- scheelite-type lutetium vanadate (I4$_1$/a, #88), +1.6% equibiaxial strain in (001): r2SCAN (remark: doubtful) hole mass (harmonic mean over directions) 2.215 m_e
- tungsten tetrabromide oxide (WOBr$_4$) (I4, #79), -0.75% equibiaxial strain in (001): GLLB-SC electron effective mass 1.10 electron masses
- Cd$_2$SrAs$_2$ (P$\bar{3}$m1, #164), +1.6% [0001] uniaxial strain: PBEsol volume 25.3 Å³ per atom
- C$_2$N$_4$O$_4$Se$_3$ (C2/c, #15): LDA calculated smallest direct gap 1.104 eV
- HoCsSe2 (R-3m): PET-OMat-S (machine-learned potential) volume 32.7 Å³ per atom
- Fe$_2$YbGe$_2$ (I4/mmm, #139), NSP calculation: r2SCAN+rVV10 calculated band gap 0.00 eV; vs expt.: Fe2YbGe2 (I4/mmm): band gap 0 eV (a metal, no gap)
- SrMnF6 (P312): vdW-DF-cx largest spin moment on one atom 2.654 μB
- AuAg (Pmma, #51): r2SCAN volume 17.4 Å³ per atom
- cobalt diselenide (CoSe$_2$) (C2/m, #12), P = 9 GPa: r2SCAN volume 15.9 Å³ per atom; vs expt.: CoSe2 (Pa-3) at ambient pressure: volume 16.76 Å³/atom (diffraction)
- AlCr$_4$W (F$\bar{4}$3m, #216): PET-OMat-S (machine-learned potential) bulk modulus 239 GPa
- Bi$_2$Eu$_2$Yb$_2$O (I4/mmm, #139), +1.5% equibiaxial strain in (001): MACE-MPA-0 (machine-learned potential) energy relative to the unstrained cell 4.673 meV/atom, mean in-plane stress, positive in tension 1.729 GPa
- Co$_4$AsP$_3$Se$_4$ (Cm, #8): PBEsol+DMFT largest lasting moment of a d shell in the paramagnet 0.066 μB, largest instantaneous moment of a d shell 1.324 μB, mass enhancement of the quasiparticles 1.166
- carbon diselenide (CSe$_2$) (P4$_2$/mnm, #136): GLLB-SC electron effective mass 1.40 electron masses
- NaBrF (I4/mmm, #139): HSE06 volume 19.9 Å³ per atom
- Ni$_2$Mn (Cmcm, #63): MACE-MPA-0 (machine-learned potential) (remark: not the ground state) shear modulus (Hill average) 53.48 GPa, Young's modulus (Hill average) 142.4 GPa, Poisson's ratio (Hill average) 0.332, longitudinal speed of sound in a polycrystal 5.085 km/s, transverse speed of sound in a polycrystal 2.553 km/s, elastic Debye temperature 376.3 K
- CuSc$_3$O (Cmcm, #63), +1% [100] uniaxial strain: PET-OMat-S (machine-learned potential) volume 16.3 Å³ per atom
- Co5Cu2Al7 (P4/mmm): MACE-MPA-0 (machine-learned potential) lowest optical phonon at the zone centre (negative if imaginary) 66.88 cm⁻¹
- Pd$_5$Hf$_3$ (P4/mmm, #123): PET-OMAD-S (machine-learned potential) elastic constant C44 55.72 GPa, Poisson's ratio (Hill average) 0.363, longitudinal speed of sound in a polycrystal 4.125 km/s, transverse speed of sound in a polycrystal 1.910 km/s, elastic Debye temperature 250.0 K
- Fe$_6$Si (R$\bar{3}$m, #166), ferromagnetic configuration: optPBE-vdW calculated band gap 0.00 eV
- InAl3P4 (P3m1): SOGGA (remark: doubtful: it includes the strain energy of another functional's geometry) formation energy -0.38 eV per atom
- PdV$_5$ (C2/m, #12), under biaxial strain of -2.25% in the (001) plane, other dimensions fixed: WC density of states within about 0.2 eV of the Fermi level 0.883 states/eV per atom
- PbFe$_5$ (P$\bar{3}$m1, #164), ferromagnetic configuration: WC magnetic moment 1.91 μB per atom
- 4H-germanium: AM05 reflectance at 589 nm 49.44 %, refractive index at 589 nm 5.041, extinction coefficient at 589 nm 1.841, refractive index at 193 nm 0.837, extinction coefficient at 193 nm 2.601; vs expt.: Ge (diamond, Fd-3m): refractive index 4 (298 K)
- ordered Zr$_{0.5}$Ti$_{0.5}$WC$_2$ (C2/m, #12), +0.8% equibiaxial strain in (001): r2SCAN volume 11.0 Å³ per atom
- Ag$_5$Lu (C2/m, #12): PBEsol (remark: without LO-TO splitting) highest zone-center phonon 156 cm⁻¹
- Zn$_5$MgS$_4$Se$_2$ (P3m1, #156), P = 1 GPa: r2SCAN electron effective mass 0.19 electron masses
- ordered Mg$_{0.25}$Cd$_{0.75}$O (Pmmm, #47), under biaxial strain of +3% in the (001) plane, other dimensions fixed: r2SCAN (remark: doubtful: two programs disagree under PBEsol) energy relative to the unstrained cell 21.16 meV/atom
- InB3N4 (Cm): rev-vdW-DF2 lowest optical phonon at the zone centre (negative if imaginary) 56.10 cm⁻¹
- Al$_2$Co$_5$Ti$_3$ (P4/mmm, #123): rMS-RPBEl (remark: doubtful: it includes the strain energy of another functional's geometry) formation energy -0.56 eV per atom
- Hg$_4$Zn$_2$SSe$_5$ (P3m1, #156): PET-MAD-S 1.6+D3(BJ) (machine-learned potential) elastic constant C44 13.90 GPa, Poisson's ratio (Hill average) 0.360, longitudinal speed of sound in a polycrystal 3.257 km/s, transverse speed of sound in a polycrystal 1.522 km/s, elastic Debye temperature 171.6 K
- Ag2BrI (P4/mmm): LDA calculated band gap 0.00 eV
- Cs2PbHgCl6 (Fm-3m), -2.4% uniaxial strain along [111]: r2SCAN volume 32.9 Å³ per atom